Crystal	Symmetry	System	Functional	Theoretical energy band gap [eV]	measured
monoclinic BN$_2$OP	Cc	-	an optimally tuned hybrid	8.37	-
rhombohedral Cu$_2$MgMn$_3$O$_8$	R$\bar{3}$m	-	r²SCAN+U	0.00	-
WReB4	Pmm2	-	r²SCAN	0.00	-
orthorhombic ordered Cs$_{0.25}$Rb$_{0.75}$IrTaO$_6$	Pmm2	-	HSE	1.42	-
orthorhombic FeGaMn$_2$	Imm2	-	r²SCAN	0.00	-
monoclinic Cu$_2$MgO$_4$Zr	C2/m	-	HSE	3.21	-
cubic ammonium hexafluorosilicate	Fm$\bar{3}$m	-	HSE	9.08	-
triclinic O$_6$UW	P$\bar{1}$	treated as non-magnetic	r²SCAN+U	2.40	-
triclinic ordered BeInAlSe$_{0.5}$S$_{3.5}$	P1	-	r²SCAN+rVV10	2.70	-
orthorhombic CuLi$_2$Sb	Cmcm	-	HSE	0.00	-
triclinic GeO$_5$Rh$_2$	P$\bar{1}$	-	HSE	2.47	-
orthorhombic Ge$_2$LaMoN$_7$Th	Cmm2	-	HSE	2.56	-
GeSe2	P21/c	-	r²SCAN+rVV10	1.51	GeSe2 (amorphous, glass): optical gap = 2.24 eV (approximate)
hexagonal tungsten diselenide	P$\bar{6}$m2	-	HSE06+D3	1.25	WSe2 (2H, P63/mmc): band gap = 1.3 eV (time-resolved ARPES)
orthorhombic Cu$_3$O$_6$Pd$_2$Pt	Pmna	-	HSE	2.76	-
rhombohedral AlLaOP$_2$Zn	R3m	-	HSE	2.17	-
hexagonal C$_4$MoTa$_2$V	P6$_3$/mmc	-	r²SCAN	0.00	-
orthorhombic gallium(II) sulfide	Pnnm	-	HSE	2.67	GaS (beta polytype, hexagonal, P63/mmc): band gap = 2.53 eV (300 K, photomodulated reflectance)
sulvanite-type copper vanadium telluride	P$\bar{4}$3m	-	HSE	1.10	-
MgCoGe	P4/nmm	-	r²SCAN	0.00	-
orthorhombic IrS$_2$SbZn	Pca2$_1$	-	HSE	2.26	-
monoclinic molybdenum trioxide	P2$_1$	-	r²SCAN+U	2.20	MoO3 (orthorhombic alpha-MoO3, Pnma): band gap = 3.2 eV
monoclinic silica	C2/m	-	HSE	7.63	SiO2 (amorphous, fused silica): band gap = 9.0 eV (298 K)
beta-gallium oxide	C2/m	-	HSE06+D3	4.34	optical gap = 4.92 eV (the energy of the lowest exciton, at an unstated temperature, by spectroscopic ellipsometry, on a single crystal)